Calculated properties

Compound	Space group	Theory	Calculated band gap [eV]	experimental value
Zn₃Te₂I₂	#26	r2SCAN+D4	2.21	-
AuSbSe	#29	hybrid DFT (HSE06)	0.57	-
KPb₂	#227	DFT (r2SCAN)	0.00	-
Sn₂(BO₃)Cl	#150	hybrid DFT (HSE06)	3.70	-
TeS2	C2	hybrid DFT (HSE06)	2.09	-
Sc₂HfSe₄	#13	r2SCAN+rVV10	0.00	-
CsCd4Sb3	P4/mmm	hybrid DFT (HSE06)	0.00	-
RbMnAs	#129	hybrid DFT (HSE06)	1.71	-
SrIrAs	#198	DFT (r2SCAN)	0.00	-
Li₂O₂	#148	DFT (r2SCAN)	3.21	Li2O2 (P63/mmc): optical gap = 3.0 eV (powder, 295 K, UV/Vis diffuse reflectance)
Rb2KLuF6	P21/c	hybrid DFT (HSE06)	8.38	-
Rb₂InAlF₆	#225	hybrid DFT (HSE06)	5.11	-
MoRuGe	#62	DFT (r2SCAN)	0.00	-
WMoO6	Pc	r2SCAN+rVV10	2.25	-
anatase (TiO₂)	-	hybrid DFT (HSE06)	3.71	optical gap = 3.2 eV (the edge, not the first allowed direct transition, at room temperature, by optical absorption)
Na₂TeI₂Cl₄	#58	hybrid DFT (HSE06)	2.09	-